{"formula": "orthorhombic PdSiSe", "sg": "Pca2_1", "xc": "DFT (PBEsol)", "calculated smallest direct gap [eV]": 0.62}
{"formula": "orthorhombic Ca3SbP", "sg": "Pnma", "xc": "hybrid DFT (HSE06)", "calculated smallest direct gap [eV]": 1.74, "D_calc [g/cm^3]": 2.95, "energy relative to competing phases [meV/atom]": -21}
{"formula": "monoclinic Y2O2(SO4)", "sg": "C2/c", "xc": "hybrid DFT (HSE06)", "calculated smallest direct gap [eV]": 7.07}
{"formula": "RbAl(SO3)(OH)2", "sg": "Ama2", "xc": "hybrid DFT (HSE06)", "calculated smallest direct gap [eV]": 6.50}
{"formula": "trigonal CaSiAsBr3", "sg": "P3m1", "xc": "hybrid DFT (HSE06)", "calculated smallest direct gap [eV]": 2.48}
{"formula": "monoclinic K2Be2TeS4", "sg": "C2/m", "xc": "hybrid DFT (HSE06)", "calculated smallest direct gap [eV]": 2.65}
{"formula": "tetragonal scheelite BiVO4", "xc": "hybrid DFT (HSE06)", "calculated smallest direct gap [eV]": 3.35}
{"formula": "hexagonal Tl2S", "sg": "P6_3mc", "xc": "DFT (r2SCAN)", "calculated smallest direct gap [eV]": 0.73, "measured": "Tl2S (R-3): band gap 1.2 eV"}
{"formula": "orthorhombic BaHgSnS4", "sg": "Ama2", "xc": "r2SCAN+rVV10", "calculated smallest direct gap [eV]": 2.30, "measured": "band gap 2.77 eV (powder)"}
{"formula": "chalcopyrite AgInTe2", "xc": "hybrid DFT (HSE06)", "calculated smallest direct gap [eV]": 0.98, "measured": "smallest direct gap 1.12 eV (300 K, absorption)"}
{"formula": "monoclinic CoPS4", "sg": "C2/m", "xc": "r2SCAN+rVV10", "calculated smallest direct gap [eV]": 1.26}
{"formula": "Ca(BF4)2", "sg": "I4/m", "xc": "hybrid DFT (HSE06)", "calculated smallest direct gap [eV]": 10.48}
{"formula": "orthorhombic K2CuP", "sg": "Cmcm", "xc": "DFT (r2SCAN)", "calculated smallest direct gap [eV]": 1.40}
{"formula": "monoclinic NbSe2Br2", "sg": "C2/m", "xc": "rVV10", "calculated smallest direct gap [eV]": 0.66}
{"formula": "orthorhombic CsNbW2O9", "sg": "Cmm2", "xc": "hybrid DFT (HSE06)", "calculated smallest direct gap [eV]": 4.18, "calculated E_g (with SOC) [eV]": 3.58, "D_calc [g/cm^3]": 6.50, "energy relative to competing phases [meV/atom]": -5}
{"formula": "monoclinic LiOH·H2O", "sg": "C2/m", "xc": "hybrid DFT (HSE06)", "calculated smallest direct gap [eV]": 6.94}
{"formula": "monoclinic Rb2TlAgBr6", "sg": "P2_1/c", "xc": "r2SCAN+rVV10", "calculated smallest direct gap [eV]": 0.32}
{"formula": "rhombohedral LiI3", "sg": "R32", "xc": "hybrid DFT (HSE06)", "calculated smallest direct gap [eV]": 1.80}
{"formula": "tetragonal CuCd2GaTe4", "sg": "I-42m", "xc": "hybrid DFT (HSE06)", "calculated smallest direct gap [eV]": 1.32, "D_calc [g/cm^3]": 5.74, "energy relative to competing phases [meV/atom]": 21}
{"formula": "monoclinic HgMoO4", "sg": "C2/c", "xc": "hybrid DFT (HSE06)", "calculated smallest direct gap [eV]": 4.04, "D_calc [g/cm^3]": 7.05, "energy relative to competing phases [meV/atom]": -28}
{"formula": "normal spinel Li2ZnCl4", "xc": "hybrid DFT (HSE06)", "calculated smallest direct gap [eV]": 5.87}
{"formula": "orthorhombic BPS4", "sg": "I222", "xc": "hybrid DFT (HSE06)", "calculated smallest direct gap [eV]": 3.50, "measured": "BPS4 (alloy, Ibam): band gap 3.3 eV (UV-vis-NIR spectroscopy)"}
{"formula": "tetragonal Cs3CdCl5", "sg": "I4/mcm", "xc": "r2SCAN+rVV10", "calculated smallest direct gap [eV]": 4.13}
{"formula": "monoclinic YZrF7", "sg": "P2_1/m", "xc": "hybrid DFT (HSE06)", "calculated smallest direct gap [eV]": 8.36}
{"formula": "monoclinic GaAlTe3", "sg": "Cc", "xc": "hybrid DFT (HSE06)", "calculated smallest direct gap [eV]": 1.92, "calculated E_g (with SOC) [eV]": 1.53}
{"formula": "monoclinic CsO3", "sg": "C2/m", "xc": "DFT (r2SCAN)", "calculated smallest direct gap [eV]": 0.51}
{"formula": "monoclinic K4P2S6", "sg": "C2/m", "xc": "DFT (r2SCAN)", "calculated smallest direct gap [eV]": 3.55}
{"formula": "LiCuZrS3", "sg": "Cmcm", "xc": "hybrid DFT (HSE06)", "calculated smallest direct gap [eV]": 1.31}
{"formula": "orthorhombic K2PtS2", "sg": "Immm", "xc": "hybrid DFT (HSE06)", "calculated smallest direct gap [eV]": 3.05}
{"formula": "orthorhombic BaMgF4", "sg": "Cmc2_1", "xc": "hybrid DFT (HSE06)", "calculated smallest direct gap [eV]": 9.33, "measured": "optical gap 9.5 eV (absorption onset from transmission and excitation spectra)"}
{"formula": "monoclinic NH4La(SO4)2", "sg": "P2_1/m", "xc": "hybrid DFT (HSE06)", "calculated smallest direct gap [eV]": 7.62}
{"formula": "monoclinic Ca2AlVO6", "sg": "C2/m", "xc": "hybrid DFT (HSE06)", "calculated smallest direct gap [eV]": 2.80}